DFT results

Pb2ZrHfO6 (lead zirconium hafnium oxide) (R3m) by GGA-PBE => heat of formation -2.53 eV/atom
ordered In0.5Al0.5P (Pmc2_1) by GGA-PBEsol => average volume per atom 22.7 Å3/atom
TiMo2ReS8 (titanium molybdenum rhenium sulfide) (Pmm2), +0.5% equibiaxial strain in (010) by LDA => density of states within about 0.4 eV of the Fermi energy 0.450 states/eV per atom
Ni6Li6Zn2SnGe (Fmm2) by PET-OMat-S (machine-learned potential) (remark: without LO-TO splitting) => ω_max(Γ) 523 1/cm
HfTiZr2O8 (hafnium titanium zirconium oxide) (I-42m) by GGA-PBE => electron band mass 2.94 m₀
fluorite-type SnO2 (Fm-3m) by MS2 => heat of formation -1.68 eV/atom; vs measured: SnO2 (rutile, P42/mnm): formation enthalpy = -138.8 kcal/mol
ScN (scandium nitride) (P6_3mc), keeping the InN lattice by PET-OMAD-S (machine-learned potential) => compression modulus 98 GPa; vs measured: ScN (Fm-3m): bulk modulus = 221 GPa (powder, synchrotron XRD in a diamond anvil cell to 53.9 GPa)
ordered Mg0.5Zn0.5O (P4mm), uniaxial strain ε = +0.75% along [001] by GGA-PBEsol => static dielectric constant 16.2
Ge2SSe (P4/mmm) by PET-OMat-S (machine-learned potential) (remark: without LO-TO splitting) => ω_max(Γ) 136 1/cm
Cs2KInI6 (cesium potassium indium iodide) (Fm-3m), -1.2% equibiaxial strain in (001) by GGA-PBE => strain energy 1.627 meV per atom, mean in-plane stress σ∥ (positive = tensile) -0.469 GPa
WC-type NbN (P-6m2) by LDA => average volume per atom 10.7 Å3/atom; vs measured: volume = 10.44 Å³/atom (diffraction)
WTaS3Te (P3m1) by r2SCAN+D3(BJ)-ATM => average volume per atom 20.5 Å3/atom
ordered Ga0.5Al0.5N (Pm) by PW91 (remark: doubtful: it includes the strain energy of another functional's geometry) => heat of formation -0.78 eV/atom
ordered Cd0.5Zn0.5Se (P-4m2), +2% equibiaxial strain in (001) by AM05 => mh* (harmonic average over directions) 0.187 m₀
Ba2YNbO6 (barium yttrium niobium oxide) (P4/mmm), P4/mmm-ordered, unlike-pair fraction 67% by GGA-PBE => total-energy difference E − E(ordered Fm-3m) 39.89 meV per atom
SrPbHf2O6 (strontium lead hafnium oxide) (P4/mmm) by GGA-PBE => calculated lowest direct bandgap 3.159 eV